First-principles data

* NiRu₃ [Immm, No. 71]: vdW-DF-cx volume 13.0 Å³/atom
* Si₃As₄ [P-43m, No. 215]: DFT-PBE volume 22.1 Å³/atom
* ZnMnS₂ [Cm, No. 8], biaxial ε_∥ = -0.5%, (001) plane: PET-OMat-S (machine-learned potential) volume 21.0 Å³/atom
* CuAu-ordered GaInP₂: DFT-PBEsol volume 22.6 Å³/atom
* wurtzite beryllia, uniaxial strain ∥ [11-20]: +3%: Tersoff (force field) volume 7.6 Å³/atom [measured: unstrained BeO (P63mc): volume 6.90 Å³/atom (diffraction)]
* In3GaO6 [R3], -0.8% biaxial strain in the (0001) plane: DFT-PBE volume 12.3 Å³/atom
* Nb₂Ti₃ZrN₆ [P4/mmm, No. 123]: PET-MAD-S 1.6 (machine-learned potential) volume 10.5 Å³/atom
* WVN₂ [Pmm2, No. 25], uniaxial strain ∥ [001]: -2.4%: DFT-PBE volume 9.4 Å³/atom
* InKTe₂ [I4/mcm, No. 140]: DFT-PBE volume 36.2 Å³/atom [measured: volume 33.53 Å³/atom (diffraction)]
* Sn₂Nb [Fddd, No. 70], uniaxial strain ∥ [010]: +0.5%: DFT (LDA) volume 21.5 Å³/atom [measured: unstrained Sn2Nb (Fddd): volume 22.12 Å³/atom (diffraction)]
* Cr₂Mo₂CN₃ [P-3m1, No. 164]: MACE-MPA-0 (machine-learned potential) volume 9.3 Å³/atom
* cubic ZrO2 [Fm-3m], at 2 GPa: rigid-ion Morse (force field) volume 10.9 Å³/atom [measured: ZrO2 (Fm-3m) at ambient pressure: volume 11.34 Å³/atom (diffraction)]
* CdGeS₂ [I4/mcm, No. 140], uniaxial strain ∥ [001]: +1.5%: PBE+D3(BJ) volume 25.2 Å³/atom
* Pb₃Sr [Pm-3m, No. 221], biaxial ε_∥ = -3%, (001) plane: DFT-PBEsol volume 29.2 Å³/atom [measured: unstrained Pb3Sr (P4/mmm): volume 30.84 Å³/atom (diffraction)]
* Ga₂In₂PAs₂Sb [Pmm2, No. 25], uniaxial strain ∥ [001]: +1.6%: PBEsol+D3(BJ) volume 25.5 Å³/atom
* Sc5AlN6 [C2/m], +0.5% uniaxial strain along [100]: DFT-PBE volume 11.1 Å³/atom
* MoAg₃ [Fm-3m, No. 225]: MACE-MPA-0 (machine-learned potential) (remark: not the ground state) volume 17.8 Å³/atom
* Al₂Ga₂AsP₃ [Fmm2, No. 42]: DFT-PBEsol volume 20.9 Å³/atom
* layered hexagonal AlN [P63/mmc], +1.5% biaxial strain in the (10-10) plane: SevenNet-l3i5 (machine-learned potential) volume 10.0 Å³/atom [measured: unstrained AlN (P63mc): volume 10.43 Å³/atom (diffraction)]
* Ni6AlSn2 [P-62m]: DFT-PBE volume 13.6 Å³/atom
* AlAuTeSe [Pmm2, No. 25], 6 GPa: PBEsol+D3(BJ) volume 20.3 Å³/atom
* alpha-tungsten diphosphide, 6 GPa: DFT-PBE volume 14.4 Å³/atom [measured: WP2 (C2/m) at ambient pressure: volume 14.60 Å³/atom (diffraction)]
* Co₆MoTa [P4/mmm, No. 123]: DFT-PBE volume 11.7 Å³/atom
* Cu₃In₂YO₆ [C2/m, No. 12]: PET-OMAD-S (machine-learned potential) volume 14.1 Å³/atom
* InBN₂ [P-6m2, No. 187]: r2SCAN+rVV10 volume 15.0 Å³/atom
* Ni₂AsBr [P-6m2, No. 187], 15 GPa: WC volume 14.0 Å³/atom
* SrSi6N8 [Imm2], -1.5% uniaxial strain along [001]: DFT-PBEsol volume 11.7 Å³/atom [measured: unstrained SrSi6N8 (Imm2): volume 11.64 Å³/atom (diffraction)]
* zinc-blende ZnSe [F-43m], +1.5% biaxial strain in the (001) plane: DFT-PBEsol volume 22.6 Å³/atom [measured: unstrained ZnSe (F-43m): volume 22.55 Å³/atom (diffraction)]
* lead(II) sulfide [Cmcm, No. 63]: rev-vdW-DF2 volume 26.0 Å³/atom [measured: PbS (Fm-3m): volume 26.15 Å³/atom (diffraction)]
* SnGeTe2 [P4/mmm]: PET-OMAD-S (machine-learned potential) volume 28.3 Å³/atom
* B2 MgAg [Pm-3m, No. 221]: DFT-PBEsol volume 17.8 Å³/atom [measured: volume 18.00 Å³/atom (diffraction)]
* Zr₂CaSrO₆ [P4/mmm, No. 123]: PW91 volume 14.3 Å³/atom